Sc2Ni6Ga (space group C2/m)
functional: r²SCAN
V/N: 13 Å^3/atom

tetragonal Zr5Al3 (space group No. 140)
functional: GGA-PBEsol
V/N: 20 Å^3/atom

Nb6SnTe (space group Pm-3)
functional: r2SCAN+rVV10
V/N: 18 Å^3/atom

La2TiO5 (space group Pnma)
functional: HSE
V/N: 15 Å^3/atom
experiment: volume = 15.47 Å³/atom (diffraction)